Formula & Symmetry & Case & Method & Remark & Result & measured \\
\hline
C2H8ClN & C2/m, monoclinic & - & PET-MAD-S 1.6+D3(BJ) (machine-learned potential) & - & heat of formation -0.3 eV atom⁻¹ & - \\
Rb2Al2As2O & C2/m, monoclinic & - & DFT-LDA & - & volume 23 Å³/atom & - \\
KFeF6 & R-3, rhombohedral & - & WC & - & total magnetic moment per atom 0.4 μ_B/atom & - \\
calcite-type InBO3 & - & +1% [1-100] uniaxial strain & r²SCAN & - & volume 11 Å³/atom & unstrained InBO3 (R-3c): volume = 10.36 Å³/atom (296 K, diffraction) \\
Ni7PtSn8 & P-3m1, trigonal & -2.25% strain along the [1-100] axis, no transverse cell relaxation & GGA-PBEsol & - & computed E_gap 0.0 eV & - \\
Cu2GeSe3 & Fdd2 & at 2 GPa & GGA-PBEsol & - & unit cell dimension a 7.772 angstrom; unit cell dimension b 23.34 angstrom; lattice parameter c 10.97 angstrom; ρ 5.830 g/cm3; mean nearest-neighbour (NN) spacing 2.358 angstrom; smallest first-neighbour distance of selenium 2.344 angstrom & Cu2GeSe3 (Imm2) at ambient pressure: density = 5.57 g/cm³ \\
Hf3TiFe2 & Amm2 & on the lattice of Hf3TiRu2 & rVV10 & - & total magnetic moment per atom 0.2 μ_B/atom & - \\
Sc4AlSeS2 & P2/m & - & GGA-PBEsol & - & heat of formation -1.4 eV atom⁻¹ & - \\
C4H10N4O2 & P21/c, monoclinic & +3.6% shear deformation between [010] and [001] & HSE06+D3 & - & computed smallest direct gap 5.901 eV; E_strain 0.272 meV atom⁻¹; shear stress 0.336 GPa & - \\
Ga4AlSb5 & Cm & - & GGA-PBEsol & doubtful: it relaxed to a cell whose proportions differ from the given one's by over 8% & G_VRH 30.55 GPa; Young's modulus (Voigt–Reuss–Hill average) 76.67 GPa; C11 98.06 GPa; C12 31.96 GPa; C13 26.19 GPa & - \\
SrBiFeTiO6 & R3, rhombohedral & - & TASK & not the ground state & total magnetic moment per atom 0.5 μ_B/atom & - \\
Ca2AlNbO6 & Fm-3m, cubic & fixed Sr2AlNbO6 cell & HSE & - & K0 158 GPa & - \\
C12H8AuN5O3 & C2, monoclinic & biaxially strained by +1.5% in the (001) plane & rVV10 & - & volume 12 Å³/atom & - \\
ZrMn2P2 & I4/mmm, tetragonal & - & BLYP & - & volume 14 Å³/atom & - \\
Ti3Co2Cu & P4/mmm, tetragonal & +2.25% shear deformation between [001] and [100] & r²SCAN & - & DOS within ~0.2 eV of EF 1.160 states/eV per atom; E_strain 1.166 meV atom⁻¹; shear stress 1.271 GPa & - \\
Hf5Mn4Cu & P4/mmm, tetragonal & +2.4% strain along the [110] axis, no transverse cell relaxation & GGA-PBEsol & - & DOS within ~0.2 eV of EF 1.067 states/eV per atom; spin polarization near EF -38.31 %; largest single-site spin moment (m_max) 0.966 Bohr magnetons; E_strain 6.350 meV atom⁻¹; σ (uniaxial, tension positive) 5.338 GPa & - \\
FeCo3Ni3 & I4mm, tetragonal & - & DFT-LDA & - & heat of formation 0.0 eV atom⁻¹ & - \\
Ta2Cr3Ru & R-3m, rhombohedral & - & PET-OMat-S (machine-learned potential) & without LO-TO splitting & top zone-centre optical mode 356 cm^-1 & - \\
TiFeN & P4/nmm, tetragonal & - & AM05 & - & total magnetic moment per atom 0.8 μ_B/atom & - \\
MgZnSn2O6 & R3 & - & MACE-MPA-0 (machine-learned potential) & - & volume 12 Å³/atom & - \\
Ba5Ga5Sn & P-6m2, hexagonal & biaxially strained by +2.4% in the (0001) plane & PET-OMAD-S (machine-learned potential) & - & E_strain 5.421 meV atom⁻¹; mean in-plane stress σ∥ (positive = tensile) 1.125 GPa & - \\
Fe3CoPtNi & P4mm, tetragonal & - & AM05 & - & heat of formation 0.0 eV atom⁻¹ & - \\
GeC & P-6m2, hexagonal & - & PET-MAD-S 1.6 (machine-learned potential) & - & volume 11 Å³/atom & - \\
KLiMnCl6 & P312, trigonal & - & HSE & - & largest single-site spin moment (m_max) 3.236 Bohr magnetons & - \\
SrRuCoO6 & P-31m & - & r²SCAN & - & DOS within ~0.4 eV of EF 0.421 states/eV per atom; spin polarization near EF -31.71 %; largest single-site spin moment (m_max) 1.715 Bohr magnetons & - \\
AlB2P3 & P63mc, hexagonal & - & AM05 & doubtful: the gap is so narrow that the bands may be crossed or inverted & computed smallest direct gap 1.169 eV & - \\
Ga3Al3Sb2PAs3 & Cm, monoclinic & +1.5% [100] uniaxial strain & GW (G0W0@r2SCAN) & - & computed E_gap 1.6 eV & - \\
ZnCd5S2Te4 & P3m1, trigonal & - & HSE & - & heat of formation -0.6 eV atom⁻¹ & - \\
PoSe3 & Im-3m, cubic & +2.25% biaxial strain in (001), no Poisson relaxation & HSE & - & DOS within ~0.2 eV of EF 0.592 states/eV per atom; average vF 12.08 10⁵ m/s & - \\
Co8Fe4AlSi3 & Pm-3m, cubic & biaxially strained by -3% in the (001) plane & GGA-PBEsol & - & ρ 7.860 g/cm3; mean nearest-neighbour (NN) spacing 2.384 angstrom; smallest first-neighbour distance of iron 2.365 angstrom; longest Fe–neighbour distance in the first coordination sphere 2.424 angstrom; relative change in the (001) interplanar spacing 4.966 % & - \\
Sr3MnN3 & P63/m, hexagonal & ferromagnetic order & r²SCAN & doubtful & total magnetic moment per atom 0.2 μ_B/atom & - \\
Mg2Y2Rh4SnSi3 & C2/m, monoclinic & P-1 ordering, 46% unlike pairs & r²SCAN & - & ρ 6.628 g/cm3; mean nearest-neighbour (NN) spacing 2.574 angstrom; unit cell dimension a 13.46 angstrom; unit cell dimension b 8.513 angstrom; lattice parameter c 9.956 angstrom; ∠(a, c) of the conventional cell 132.4 deg & - \\